Simulation summary

cubic Zn₂AuHf [F4̄3m] by GGA-PBEsol => atomic volume 16 Å3/atom
tetragonal beryllium selenide [P4₂/mnm] by GFN1-xTB (tight binding) => atomic volume 18 Å3/atom
Au2Ga2Se3S [Cm] by rVV10 => atomic volume 26 Å3/atom
tetragonal Al₂NiPt [P4/mmm] by mBEEF => atomic volume 13 Å3/atom
tetragonal PbCa₃S₄ [P4/mmm] by PET-OMat-S (machine-learned potential) => atomic volume 24 Å3/atom
AlFeO3 [Amm2] by SevenNet-0 (machine-learned potential) (remark: not the ground state) => atomic volume 11 Å3/atom [experiment: AlFeO3 (Pna21): volume 9.82 Å³/atom (30 K, diffraction)]
orthorhombic Al₂YLa [Amm2] by LDA => atomic volume 26 Å3/atom
orthorhombic Hf₂BiNaO₆ [Imm2] by r2SCAN+D3(BJ)-ATM => atomic volume 13 Å3/atom
monoclinic ThOI₂ [Cm] by HSE06+D3(BJ) => atomic volume 27 Å3/atom
cubic Cs₂RbAs [Fm3̄m] by SevenNet-l3i5 (machine-learned potential) => atomic volume 44 Å3/atom
hexagonal Zn₄AuTa [P6/mmm] by GGA-PBEsol => atomic volume 15 Å3/atom
tetragonal Ga₂At₃ [I4₁/amd], -1.5% equibiaxial strain in (110) by SCAN+rVV10 => atomic volume 35 Å3/atom
monoclinic AuCs₄HCl₂ [P2/m], uniaxial strain ε = +1% along [010] by GGA-PBEsol => atomic volume 40 Å3/atom
In5GaAs3PSb2 [P1], +1.2% biaxial strain in the (010) plane by r²SCAN => atomic volume 29 Å3/atom
monoclinic ordered Mg₀.₅Zn₀.₅O [C2/m], at a pressure of 5 GPa by GGA-PBEsol => atomic volume 9 Å3/atom
tetragonal ordered Sn₀.₃Si₀.₇ [I4̄m2] by MACE-MPA-0 (machine-learned potential) => atomic volume 24 Å3/atom